First-principles data

| formula | space group | case | method | remark | result | measured |
|---|---|---|---|---|---|---|
| Nb₂S₅ | P2₁/m | - | HSE06+D3(BJ) | - | calculated band gap 1.2 eV | - |
| Rh₂Ba₂Si₃Ge₃ | C2 | -2.25% axial strain in the [001] direction | r²SCAN | - | lowest optical phonon at the zone centre (negative if imaginary) 78.75 cm⁻¹ | - |
| Zr4AlSn | I422 | - | GGA-PBEsol | - | phonon-limited resistivity at 300 K 43 μΩ cm | - |
| AgTi₂ | I4/mmm | - | r²SCAN | - | energy of formation -0.1 eV/atom | formation enthalpy -0.02384 eV/atom (powder, direct synthesis calorimetry) |
| Ag₃Sb | Pmmn | +1.5% isotropic strain within the (010) plane | r²SCAN | - | density of states within about 0.2 eV of the Fermi level 0.189 states/eV per atom; energy relative to the unstrained cell 2.729 meV/atom; mean in-plane stress, positive in tension 1.541 GPa | - |
| cadmium silicon diarsenide | P-4m2 | - | LDA | - | bulk modulus 70 GPa | - |
| InCu₂Rh | I-4m2 | - | MACE-MPA-0 (machine-learned potential) | - | bulk modulus 127 GPa | - |
| Al₄RuZr₅ | P4/mmm | - | GGA-PBEsol | - | volume 19 Å³/atom | - |
| B3PAsSb | Imm2 | at 6 GPa | PET-MAD-S 1.6 (machine-learned potential) | - | mean lattice thermal conductivity at 300 K 214.6 W/(m K); mean lattice thermal conductivity at 300 K with a single isotope of each element 254.8 W/(m K) | - |
| tungsten diarsenide | C2/m | +2.4% isotropic strain within the (010) plane | r²SCAN | - | volume 18 Å³/atom | - |
| ZrSe2 | R-3m | - | HSE06+D3(BJ) | - | calculated band gap 0.7 eV | ZrSe2 (1T, P-3m1): band gap 1.1 eV |
| InRhF6 | R-3 | - | GGA-PBEsol | - | bulk modulus 36 GPa | - |
| SnCdPb₄Te₆ | P-3m1 | - | GGA-PBEsol | - | lowest optical phonon at the zone centre (negative if imaginary) 27.78 cm⁻¹; mean lattice thermal conductivity at 300 K 1.146 W/(m K); lattice thermal conductivity across the c axis at 300 K 1.093 W/(m K); lattice thermal conductivity along the c axis at 300 K 1.252 W/(m K); mean lattice thermal conductivity at 300 K with a single isotope of each element 1.149 W/(m K) | - |
| zinc-blende boron monophosphide | F-43m | +1% axial strain in the [110] direction | r2SCAN+D3(BJ)-ATM | - | static permittivity 9 | unstrained BP (cubic, F-43m): static permittivity 11 (298 K) |
| Li₅NBr₂ | Immm | - | r²SCAN | - | calculated band gap 2.8 eV | - |
| Hg₃SSe₂ | C2/c | - | GGA-PBEsol | - | bulk modulus 20 GPa | - |
| In₆Si₅ | R-3c | - | HSE | without LO-TO splitting | top optical phonon 416 cm-1 | - |
| lead hafnium oxide | R3m | at 10 gigapascals | optB88-vdW | - | volume 14 Å³/atom | PbHfO3 (Pbam) at ambient pressure: volume 14.10 Å³/atom (100 K, diffraction) |
| Ca₃SiO | Imma | - | GGA-PBEsol | - | shear modulus (Hill average) 32.25 GPa; Young's modulus (Hill average) 82.92 GPa; Poisson's ratio (Hill average) 0.286; longitudinal speed of sound in a polycrystal 6.328 km/s; transverse speed of sound in a polycrystal 3.466 km/s; elastic Debye temperature 421.6 K | - |
| GaCoSr | P4/nmm | - | HSE | - | calculated band gap 0.0 eV | - |
| rock-salt tin(II) selenide | Fm-3m | - | GGA-PBEsol | - | calculated band gap 0.0 eV | SnSe (B29, Pnma): band gap 0.88 eV |
| Cr₃V | Fm-3m | - | GGA-PBEsol | without LO-TO splitting | top optical phonon 333 cm-1 | - |
| YPt3B2 | P6/mmm | - | r²SCAN | - | density of states within about 0.2 eV of the Fermi level 0.559 states/eV per atom; Drude plasma energy (mean over directions) 6.322 eV; Drude plasma energy (in the basal plane) 4.771 eV; Drude plasma energy (along c) 8.625 eV; resistivity times mean free path, ρλ (mean over directions) 9.049 10⁻¹⁶ Ω m²; resistivity times mean free path, ρλ (in the basal plane) 13.40 10⁻¹⁶ Ω m² | - |
| hexagonal zinc metatitanate | - | -1.2% isotropic strain within the (0001) plane | r2SCAN+D3(BJ)-ATM | - | energy relative to the unstrained cell 4.035 meV/atom; mean in-plane stress, positive in tension -5.304 GPa | - |